Computed values

- Pt5Cu4Sb (space group C2/m): DFT-r2SCAN computed VBM–CBM gap 0.0 eV
- orthorhombic K₂MgCrF₆ (space group Pmc2₁): r²SCAN+U maximum magnetic moment on an individual atom 3.09 Bohr magnetons, saturation magnetization 0.00 T, energy advantage of parallel spin alignment over the best alternative arrangement -3 meV per magnetic atom
- trigonal Pd₂ZrO₆ (space group P3̄1m): r²SCAN+rVV10 magnetic moment 0.0 μB/atom
- B₂O₃-I: DD-r²SCANH computed VBM–CBM gap 11.1 eV; vs experimental value: band gap 9.0 eV (α, hexagonal)
- orthorhombic CONBr (space group Cmc2₁): HSE06+D3 computed minimum vertical gap between the valence and conduction bands 4.29 eV, theoretical density 2.62 g/cm³
- RaBe2SeBr4 (space group P-421m): r²SCAN+rVV10 magnetic moment 0.0 μB/atom
- triclinic Nb₃S₅ (space group P1): DFT-PBE enthalpy of formation -1.2 eV/atom
- orthorhombic BeIBr (space group Cmc2₁): HSE06+D3 computed VBM–CBM gap 5.3 eV
- rhombohedral Na₃La₅Sb₆ (space group R3): DFT-HSE06 computed minimum vertical gap between the valence and conduction bands 0.74 eV
- hexagonal LuPt₂Sn₂ (space group P6₃/mmc): DFT-r2SCAN magnetic moment 0.0 μB/atom
- antiperovskite Ba₃SnO (space group Pm3̄m): DFT-HSE06 theoretical density 5.57 g/cm³, decomposition energy (negative if stable) -52 meV atom⁻¹
- orthorhombic Al₃MoO₆ (space group Pna2₁): r²SCAN+U maximum magnetic moment on an individual atom 1.54 Bohr magnetons, saturation magnetization 0.00 T
- monoclinic Li₇VF₉ (space group Cm): constrained RPA (on PBEsol's bands without spin) cRPA Hubbard U for the frontier d bands 6.9 eV, cRPA Hund's coupling J for the frontier d bands 0.48 eV, cRPA U/W ratio of the frontier d bands 3.20, ratio of the intersite electron-transfer energy cost to the hopping-induced orbital broadening 4.20
- ThAgSi (space group P63/mmc): DFT-r2SCAN (remark: the magnetic order is undecided) maximum magnetic moment on an individual atom 0.12 Bohr magnetons, saturation magnetization 0.06 T, spin polarization ratio at the Fermi energy (absolute value) 45 %, energy advantage of parallel spin alignment over the best alternative arrangement 3 meV per magnetic atom
- tetragonal Mg₂IrPt₂Al (space group P4mm): DFT-r2SCAN enthalpy of formation -0.9 eV/atom
- cubic K₂NiF₆ (space group Fm3̄m): r²SCAN+rVV10 enthalpy of formation -2.5 eV/atom; vs experimental value: formation enthalpy -1963 kJ/mol (at 298 K, by solution calorimetry)
- rhombohedral Ca₄CoO₅ (space group R3̄m): DFT-r2SCAN theoretical density 3.90 g/cm³, atomization energy per atom 5.48 eV/atom
- TlMoCl6 (space group R-3): r²SCAN+U+rVV10 cell volume per atom 24 Å³ per atom
- tetragonal Mn₂CuAlSi₃ (space group I4mm): DFT-r2SCAN enthalpy of formation -0.2 eV/atom
- MnF3 (space group R-3): r²SCAN+U cell volume per atom 13 Å³ per atom; vs experimental value: MnF3 (C2/c): volume 12.55 Å³/atom (diffraction)
- tetragonal LuOs₂Si₂ (space group I4/mmm): DFT-r2SCAN theoretical density 12.47 g/cm³, decomposition energy (negative if stable) -96 meV atom⁻¹, N(E_F) 0.55 per eV per atom
- rhombohedral Li₂BeH₄ (space group R3̄): DFT-r2SCAN cell volume per atom 9 Å³ per atom; vs experimental value: Li2BeH4 (P21/c): volume 8.76 Å³/atom (293 K, diffraction)
- tetragonal UPS (space group P4/nmm): DFT-PBEsol Hubbard-I f-to-conduction-band excitation energy 0.1 eV
- VWRe2B4 (space group Pmm2): DFT-r2SCAN theoretical density 13.74 g/cm³, atomization energy per atom 6.97 eV/atom, N(E_F) 0.36 per eV per atom